- sulfurous anhydride (P2$_{1}$2$_{1}$2$_{1}$), under 4 GPa: rVV10 volume per atom 14 A^3/atom; vs experiment: SO2 (Aea2) at ambient pressure: volume = 18.45 Å³/atom (143 K, diffraction)
- Ti$_{4}$N$_{5}$ (I4/m): PET-OMat-S (machine-learned potential) volume per atom 10 A^3/atom
- Pt$_{4}$AlGa$_{3}$ (Im$\bar{3}$m): r²SCAN volume per atom 15 A^3/atom
- SnHfSiGeO$_{7}$ (P1): PET-OMAD-S (machine-learned potential) volume per atom 13 A^3/atom
- Ta$_{3}$NbN$_{2}$ (P3m1): optPBE-vdW volume per atom 14 A^3/atom
- Sn$_{3}$Zn$_{3}$Te$_{5}$Se (Cm): r²SCAN+rVV10 volume per atom 32 A^3/atom
- In7As4Sb3 (R3m): PET-OMat-S+D3(BJ) (machine-learned potential) volume per atom 31 A^3/atom
- calcium titanium trioxide (R$\bar{3}$): MACE-MPA-0+D3(BJ) (machine-learned potential) volume per atom 12 A^3/atom; vs experiment: CaTiO3 (Pnma): volume = 11.17 Å³/atom (diffraction)
- Sc$_{2}$Se$_{2}$Te (Immm): HISS volume per atom 27 A^3/atom
- ScIn$_{3}$O$_{6}$ (R3): LDA volume per atom 12 A^3/atom
- BiNaO6Sc2 (R3, rhombohedral), at a pressure of 8 GPa: PBEsol volume per atom 12 A^3/atom
- K$_{3}$O$_{4}$Br (I4/mmm): HSEsol volume per atom 22 A^3/atom
- WRu2Ni (P4/mmm), -2% uniaxial strain along [001]: HSE06 volume per atom 13 A^3/atom
- Y2Se2Te (Immm): PBEsol volume per atom 31 A^3/atom
- B$_{3}$N$_{2}$P (Imm2), +1.2% (100) biaxial strain: BLYP volume per atom 8 A^3/atom
- Co$_{2}$VSi$_{3}$ (P$\bar{4}$m2): AM05 volume per atom 13 A^3/atom
- POBr (P4/nmm): r²SCAN+D3(BJ) volume per atom 16 A^3/atom
- BeZn$_{3}$Te$_{4}$ (P$\bar{4}$3m), +1.5% (001) biaxial strain: PBEsol volume per atom 27 A^3/atom
- PbSe2 (I4/mcm), at 0.5 GPa: LAK volume per atom 29 A^3/atom
- Be$_{4}$IrIn (F$\bar{4}$3m): PET-OMAD-S (machine-learned potential) volume per atom 11 A^3/atom
- K2InLiTeSe (I212121): Hartree-Fock (remark: doubtful: it relaxed to a cell whose proportions differ from the given one's by over 8%) volume per atom 38 A^3/atom
- Na$_{2}$TlSbSe$_{4}$ (I$\bar{4}$2m): HSE06 volume per atom 31 A^3/atom
- Ba3Lu2O7 (I4/mmm), -1% biaxial strain in the (110) plane: HSE06 volume per atom 17 A^3/atom
- Y$_{2}$Ir$_{2}$In (Immm), -3% (100) biaxial strain: PET-OMAD-S (machine-learned potential) volume per atom 20 A^3/atom